α-GeTe was studied in HSE, where its calculated band gap equals 0.64 eV. In experiments on it, the optical gap is 0.8 eV (crystalline, approximate absorption edge, probably Burstein-shifted above the true gap).

wurtzite MgO (P6$_3$mc) was studied in HSE06@PBE, where its calculated band gap equals 4.99 eV. In experiments on MgO (Fm-3m), the band gap is 7.83 eV.

Within GGA-PBE, Ni$_4$Si$_3$Ge (Pm) is found to have a calculated band gap of 0.00 eV.

MnAlSi (P4/nmm) was studied in BLYP, where its calculated band gap equals 0.00 eV.

TiAu (P$\bar{3}$m1) ((4,4) superlattice) was studied in GGA-PBE, where its calculated band gap equals 0.00 eV.

Within HSE06@PBE, MgZnSi$_2$S$_6$ (P1) ((1,1) superlattice) is found to have a calculated band gap of 3.65 eV.

Ag2TaNbO6 (R32) (2 + 2 superlattice) was studied in GGA-PBEsol, where its calculated band gap equals 1.35 eV.

GaBNAs (P3m1) was studied in r²SCAN, where its calculated band gap equals 0.00 eV.

Within WC, tetragonal BaTiO3 (P4mm) is found to have a calculated band gap of 1.79 eV. Experimentally, it has a band gap of 3.1 eV (bulk).

Within B3LYP, cubic SrTiO$_3$ is found to have a calculated band gap of 3.59 eV. When it is measured, the band gap is 3.2 eV (cubic perovskite).

CdPbHg$_2$Se$_4$ (P3m1) ((1,1) superlattice) was studied in HSE, where its calculated band gap equals 0.75 eV.

Within GGA-PBE, ScNb (P-6m2) (1 + 1 superlattice) is found to have a calculated band gap of 0.00 eV.

Within SCAN, a 2D form of PbI$_2$ (bilayer, parallel stacking, I over Pb) is found to have a calculated band gap of 2.74 eV.

Within HSE06@PBE, cubic SrSnO$_3$ (Pm$\bar{3}$m) is found to have a calculated band gap of 2.78 eV. Experimentally, SrSnO3 (orthorhombic perovskite, Pnma) has a band gap of 4.27 eV (indirect).

Within PBE0@PBE, In$_3$AlAs$_2$P$_2$ (Cm) ((4,4) superlattice) is found to have a calculated band gap of 1.98 eV.

Within GGA-PBE, PdBrCl (Cc) ((1,1) superlattice) is found to have a calculated band gap of 0.51 eV.

CsSnClBr2 (P4/mmm) was studied in HSE06@PBE, where its calculated band gap equals 1.02 eV. Experimentally, CsSnClBr2 (alloy, Pm-3m) has a band gap of 2.1 eV (diffuse reflectance).

Within revPBE+D3(BJ), La$_2$SbF$_2$Cl (P4mm) is found to have a calculated band gap of 0.27 eV.

Hf2Mo2CN3 (P3m1) was studied in GGA-PBE, where its calculated band gap equals 0.00 eV.

A sheet of Sb2Te3 (two layers, parallel, Te over Sb) was studied in PBE+D3(BJ), where its calculated band gap equals 0.46 eV.

MgCdHgTe3 (Imm2) was studied in PBE0@PBE, where its calculated band gap equals 1.94 eV.

Within SCAN, α-Ti is found to have a calculated band gap of 0.00 eV. Experimentally, Ti (P63/mmc) has a band gap of 0 eV (a metal, no gap).

A 2D form of CdI$_2$ was studied in r²SCAN, where its calculated band gap equals 2.88 eV.

Within PBE+D3, a 2D form of CdBr$_2$ (bilayer, parallel stacking, Br over Cd) is found to have a calculated band gap of 3.02 eV.

Within HSE06@PBE, H$_2$CaCdO$_2$Cl$_2$ (P3m1) ((1,1) superlattice) is found to have a calculated band gap of 4.74 eV.

Ga$_3$P$_2$As (P$\bar{4}$m2) was studied in GGA-PBE, where its calculated band gap equals 1.34 eV.

Within HSE, Ag$_2$Se (Fm$\bar{3}$m) is found to have a calculated band gap of 0.00 eV. In experiments on Ag2Se (P212121), the band gap is 0.15 eV.

CdZnSeTe (R3m) was studied in HSE, where its calculated band gap equals 1.51 eV.

NaAlS$_2$ (P3m1) was studied in r²SCAN, where its calculated band gap equals 1.23 eV.

A sheet of In2Te3 (two layers, turned 180°, Te over Te) was studied in r2SCAN+D3(BJ), where its calculated band gap equals 0.00 eV.

A sheet of GaS (two layers, turned 180°, S over Ga) was studied in HSE06@PBE, where its calculated band gap equals 2.82 eV.

ZnHgSTe (P3m1) was studied in B3PW91, where its calculated band gap equals 0.80 eV.